## K₄ThO₄ (potassium thorium oxide) [C2/m]
SevenNet-0 (machine-learned potential) results
cell volume per atom: 21.9 Å³/atom

## Zr-Rh-Al-Ga compound Zr₂Rh₁₂AlGa [I4/mmm]
PET-OMAD-S (machine-learned potential) results
cell volume per atom: 14.2 Å³/atom

## Ga5As3Sb2 [I-4m2]
HISS results
cell volume per atom: 24.7 Å³/atom

## LaCo₂GeN [Cmcm]
PBEsol results
cell volume per atom: 14.1 Å³/atom

## CsInBiH (cesium indium bismuth hydride) [P3m1]
r²SCAN results
cell volume per atom: 33.7 Å³/atom

## Ir-Al compound Ir₄Al [I4/m]
r²SCAN results
cell volume per atom: 14.1 Å³/atom

## InGaAl₂P₂SbAs [Cm]
PBEsol results
cell volume per atom: 24.1 Å³/atom

## Ag₂In₂Te₃S [C2]
r²SCAN results
cell volume per atom: 31.4 Å³/atom

## SmCuSi (samarium copper silicide) [P6₃/mmc]
PET-OMat-S (machine-learned potential) results
cell volume per atom: 19.6 Å³/atom
observed: volume 19.39 Å³/atom (diffraction)

## Al₇InB₂N₄As₆ [Pm]
PBEsol results
cell volume per atom: 15.6 Å³/atom

## Au-Ag-Sn compound Au₃AgSn₃ [R3̄]
PBEsol results
cell volume per atom: 22.9 Å³/atom

## Rb₂LiTiCl₆ (rubidium lithium titanium chloride) [P3̄m1]
PBEsol results
cell volume per atom: 25.0 Å³/atom

## LaScCo₂GeSi [Imm2]
HSE06 results
cell volume per atom: 18.3 Å³/atom

## NpCuPO [P4/nmm]
SevenNet-0 (machine-learned potential) results
cell volume per atom: 14.6 Å³/atom
observed: volume 14.57 Å³/atom (100 K, diffraction)

## Pb₂SiO₄ [Pnma]
PBEsol results
cell volume per atom: 15.0 Å³/atom
observed: Pb2SiO4 (C2): volume 16.01 Å³/atom (diffraction)

## Ta-Nb-W-Mo compound TaNb₅W₄Mo₂ [I4mm]
MACE-MPA-0 (machine-learned potential) results
cell volume per atom: 17.0 Å³/atom